First-principles data

Task: estimate the rSCAN result for a two-dimensional crystal of rhombohedral Ga2TeSe (R3m, #160) (4L).
Answer: calculated smallest direct gap 0.684 eV
In the lab, GaTe0.5Se0.5 (alloy, monoclinic, C2/m) shows a band gap of 1.8 eV (nanostructure, photoluminescence).